scheelite-type yttrium orthovanadate was studied in HSE06 hybrid DFT, where its calculated band gap equals 4.40 eV. In the lab, YVO4 (zircon, I41/amd) shows a band gap of 3.8 eV (single crystal, optical absorption and reflectance).
CoCaGeH [No. 129] was studied in r2SCAN meta-GGA, where its formation energy equals -0.48 eV/atom.
hexagonal Sb2Te [No. 164] was studied in r²SCAN+D4, where its density equals 6.41 g/cm³, its energy above competing phases equals 9 meV/atom and its states at Fermi level equals 0.05 per eV per atom.
Ti16InBi7O44 [No. 1] was studied in r²SCANh, where its calculated band gap with spin-orbit coupling equals 3.36 eV, its density equals 6.13 g/cm³ and its energy above competing phases equals 18 meV/atom.
Within r2SCAN meta-GGA, La3Ni3Si7 [Amm2] is found to have a volume of 17.6 Å³/atom.
Within r2SCAN meta-GGA, NaPd6As4 [P-6m2] is found to have a volume of 16.6 Å³/atom.
A (101)-oriented surface of NiLaAsH [No. 129] (no spin) was studied in r2SCAN meta-GGA, where its surface energy equals 0.99 J/m2.
Within r²SCAN+rVV10, SmLi3Cl6 [No. 146] (remark: 4f moments left out) is found to have a magnetic moment of 0.00 μB/atom.
Within r2SCAN meta-GGA, a (31-4)-oriented surface of Mg7Nd4Ge6 [No. 12] is found to have an adsorption energy of whole H2 in r2SCAN of -0.23 eV.
Within r²SCANh, perovskite BaZrS3 [Pnma] is found to have a calculated least direct gap of 1.88 eV, a calculated band gap with spin-orbit coupling of 1.83 eV, a density of 4.30 g/cm³ and an energy above competing phases of -24 meV/atom. In experiments on BaZrS3 (Pnma), the band gap is 1.85 eV (distorted perovskite, ceramic, optical measurement) and the band gap is 1.7 eV (distorted perovskite, powder, photoluminescence and diffuse reflectance).
Within r²SCAN+rVV10, SnIn2CdAg2 [No. 160] is found to have a density of 7.96 g/cm³, an energy above competing phases of 52 meV/atom, a cohesive energy of 2.74 eV/atom and a states at Fermi level of 0.30 per eV per atom.
Within r²SCAN+rVV10, a (113)-oriented surface of ReO2F3 (rhenium dioxide trifluoride) [No. 64] (remark: perhaps lowered by a distortion) is found to have a surface energy of 0.12 J/m2.